Simulation summary

Crystal; Space group; System; Method; Result; experiment
Na3Ag3Ga8; Immm; -; DFT (r2SCAN); volume 19.2 Å³/atom; -
CaAl9TiO15(BO3); P63/m; -; DFT (r2SCAN); net moment 0.00 μB/atom; -
KNb2S4; Imm2; wavelength: 1240, thickness: 10; DFT (r2SCAN); "redness a* -1; yellowness b* -10; chroma C* 10; share of sunlight that a flat surface absorbs 72 %; transmittance of daylight through a film 10 nm thick 60 %; width of the hyperbolic range of photon energy 0.55 eV"; -
RbMg4Bi3(001) surface; P4/mmm; -; r²SCAN+rVV10; surface energy 0.28 J/m2; -
L10 MnPd; P4/mmm; -; DFT (r2SCAN); volume 14.7 Å³/atom; volume = 14.84 Å³/atom (diffraction)
As2Se2S; C2/m; -; HSE06+D3; net moment 0.00 μB/atom; -
Ag2MnGeS4; I-4; -; DFT (r2SCAN); "largest atomic moment 4.17 μB; magnetisation 0.00 T; lead of parallel spins over the best other order -7 meV per magnetic atom"; -
Cs2Pd3Bi2; C2/m; -; r²SCAN+rVV10; computed band gap 0.00 eV; -
Sc2Ti2O7; C2/m; -; r²SCAN+rVV10; energy of formation -3.60 eV/atom; -
Hf2Al3; Fdd2; -; DFT (r2SCAN); "density 8.12 g/cm³; energy above competing phases 20 meV/atom; cohesive energy 5.22 eV/atom; states at Fermi level 0.45 per eV per atom"; density = 8.036 g/cm³ (X-ray)
GaAl3N4; Pmn2_1; -; G0W0 with spin-orbit coupling; computed band gap 5.61 eV; Al0.75Ga0.25N (alloy, wurtzite, P63mc): band gap = 5.25 eV (film, 300 K, deep-UV photoluminescence)
SiSe; Pnma; -; perturbation theory (r²SCAN); electronic permittivity, as AMSET was given it 15.0; -